Simulation summary

When VPd$_7$ (#225) is calculated with DFT-PBEsol, the elastic constant C$_{44}$ is 105.4 GPa, the maximum local spin moment is 1.333 μB, the ν$_{VRH}$ is 0.339, the longitudinal wave speed c$_L$ in a polycrystal is 5.080 km/s, the aggregate shear-wave velocity V$_S$ is 2.507 km/s and the Debye characteristic temperature from elastic data is 344.8 K.

When Sc$_2$YAlN$_4$ (#35) is calculated with DFT-PBEsol (remark: doubtful: it relaxed to a cell whose proportions differ from the given one's by over 8%), the CBM effective mass is 0.24 m₀.

We ran DFT-PBEsol on LaLuSc$_2$Se$_6$ (#156) (under uniaxial strain of -1.5% in the [1-100] direction) and found that its mean strain normal to the load axis is 0.876 %.

We ran DFT-r2SCAN on Cs$_2$Rh$_2$NiS$_4$ (#67) (remark: doubtful) and found that its CBM effective mass is 3.60 m₀.

We ran PET-OMat-S+D3(BJ) (machine-learned potential) on LiNbRuSi (#216) and found that its bulk modulus is 191 GPa.

When CaTiN$_2$O$_8$ (#147) is calculated with DFT-r2SCAN, the hole conductivity effective mass (directional harmonic mean) is 1.570 m₀, the arithmetic mean of the Voigt and Reuss shear moduli is 49.87 GPa, the E$_{Hill}$ is 123.6 GPa, the elastic constant C$_{11}$ is 173.4 GPa and the elastic constant C$_{12}$ is 27.93 GPa.

We ran DFT-r2SCAN on Ir7Ge3Si (P-6m2) (on the lattice of Pt7Ge3Si) and found that its density of states within about 0.4 eV of the Fermi energy is 0.711 states/eV per atom.

When L12 TiCo3 (Pm-3m) is calculated with PBEsol+SOC, the calculated band gap is 0.0 eV.

Experiment gives Au (Fm-3m) a band gap of 0 eV (a metal, no gap). When Au (#63) is calculated with DFT-HSE06 (remark: doubtful), the calculated band gap is 0.0 eV.

We ran DFT-PBEsol on Mg$_2$Sn$_5$S$_5$Se$_2$ (#160) ((10-10) in-plane biaxial strain of -1.6%) and found that its density of states within about 0.4 eV of the Fermi energy is 0.078 states/eV per atom, its total energy per atom referenced to zero strain is 3.628 meV per atom and its mean in-plane stress σ$_∥$ (positive = tensile) is -1.614 GPa.

We ran DFT-PBEsol on Cr3WTi2C6 (C2/m) (-1.5% uniaxial strain along [010]) and found that its magnetic moment is 0.2 μB per atom.

In experiments on unstrained FeCo (ordered CsCl type, Pm-3m), the saturation moment per atom is 2.5 μB (298 K, atomically ordered, approximate value). We ran DFT-PBEsol on FeCo (#62) (in the TiCo lattice) and found that its magnetic moment is 2.2 μB per atom.

When LaIrH$_6$ (#166) is calculated with PET-OMat-S (machine-learned potential), the bulk modulus is 65 GPa.

We ran mBEEF on Hg2Ge2PAs3 (C2) (C2 order with 42% unlike pairs) (remark: doubtful: it includes the strain energy of another functional's geometry) and found that its E$_{form}$ is 0.0 eV per atom.

When Zr4TiTaN6 (Amm2) (+2% biaxial strain in the (100) plane, other dimensions held) is calculated with PET-MAD-S 1.6 (machine-learned potential), the total energy per atom referenced to zero strain is 16.98 meV per atom and the mean in-plane stress σ$_∥$ (positive = tensile) is 11.25 GPa.

When Mg$_2$CdZnTe$_4$ (#8) ([001] axis strained by -1.5%, remaining dimensions unchanged) is calculated with TPSSh, the calculated band gap is 2.2 eV.

When Ba$_2$CdBi$_2$ (#36) is calculated with PET-OMat-S (machine-learned potential), the volume per atom is 41 A^3/atom.

When Ru$_2$MoAl$_7$Co (#8) is calculated with DFT-PBEsol, the bulk modulus is 161 GPa.

When Ti$_4$CoAg$_8$Al$_3$ (#123) (under 8 GPa) is calculated with HSEsol, the volume per atom is 15 A^3/atom.

We ran DFT-PBEsol on Re$_3$Si (#225) (in the Ti$_3$Si lattice) and found that its bulk modulus is 233 GPa.

When HfScCu$_2$Si$_2$ (#11) ((100) in-plane biaxial strain of -2.4%) is calculated with DFT-PBEsol, the volume per atom is 15 A^3/atom.

We ran PBEsol+D3(BJ) on Ba$_2$SiO$_4$ (#11) (-3.6% biaxial strain in (100), no Poisson relaxation) (remark: doubtful) and found that its hole conductivity effective mass (directional harmonic mean) is 4.870 m₀.

In experiments on Lu2Si2O7 (C2/m), the optical gap is 7.15 eV (10 K, exciton peak in synchrotron VUV luminescence excitation). We ran r2SCAN50 on beta-Lu$_2$Si$_2$O$_7$ and found that its calculated band gap is 9.8 eV.

We ran r2SCAN+D4 on InGa$_3$Al$_3$As$_7$ (#160) (-2.25% biaxial strain in (0001), no Poisson relaxation) and found that its hole conductivity effective mass (directional harmonic mean) is 0.276 m₀, its total energy per atom referenced to zero strain is 14.10 meV per atom and its mean in-plane stress σ$_∥$ (positive = tensile) is -4.521 GPa.

Experimentally, C18H10Cl2O2S2 (P-1) has a = 3.861, b = 8.825, c = 11.232 Å (single crystal, 130 K, single-crystal X-ray diffraction, on the paper's own axes). We ran r2SCAN+D3(BJ) on C$_{18}$H$_{10}$Cl$_2$O$_2$S$_2$ (#2) (remark: doubtful: two programs disagree under rVV10) and found that its a-axis lattice constant is 3.826 Å.

We ran DFT-r2SCAN on NbIr2Co (Amm2) and found that its E$_{form}$ is -0.4 eV per atom.

When unstrained Pb2CoTeO6 (monoclinic ordered double perovskite, P21/c) is measured, the ordered moment is 2.43 μB (for Co, 5 K, neutron powder diffraction). We ran TASK on Pb2CoTeO6 (R-3) (+3.6% uniaxial strain along [0001]) and found that its maximum local spin moment is 2.702 μB.

When CdMoF6 (R-3) (-1.6% biaxial strain in the (0001) plane) is calculated with DFT-HSE06 (remark: doubtful: it relaxed to a cell whose proportions differ from the given one's by over 8%), the maximum local spin moment is 1.288 μB, the total energy per atom referenced to zero strain is 0.367 meV per atom and the mean in-plane stress σ$_∥$ (positive = tensile) is -0.207 GPa.

We ran DFT-PBEsol on Rb$_2$KCu$_3$Bi$_2$ (#166) and found that its hole conductivity effective mass (directional harmonic mean) is 0.654 m₀.

When LiVS2 (C2/m) is calculated with DFT-HSE06, the maximum local spin moment is 1.757 μB.

When Sc$_5$SeP$_4$ (#166) is calculated with GAM, the density of states within about 0.2 eV of the Fermi energy is 0.229 states/eV per atom.

We ran BEEF-vdW on Pb7Si4C3 (R3m) and found that its density of states within about 0.4 eV of the Fermi energy is 0.315 states/eV per atom.